When zinc-blende Ge0.5Si0.5 is calculated with HSE06, the calculated minimum vertical gap between the valence and conduction bands is 2.55 eV.
We ran HSEsol on orthorhombic indium(II) sulfide [#58] and found that its calculated minimum vertical gap between the valence and conduction bands is 2.48 eV, its ρ is 5.18 g/cm3 and its formation energy with respect to competing phases is -42 meV per atom. Experimentally, it has a smallest direct gap of 2.58 eV (orthorhombic, single crystal, 10 K, optical absorption) and a density of 5.18 g/cm³.
When rhombohedral MoSiC2 [#160] is calculated with HSE06, the calculated minimum vertical gap between the valence and conduction bands is 1.04 eV.
We ran HSE06 on rhombohedral CdZnTeS [#160] and found that its calculated minimum vertical gap between the valence and conduction bands is 1.47 eV, its ρ is 5.16 g/cm3 and its formation energy with respect to competing phases is 76 meV per atom.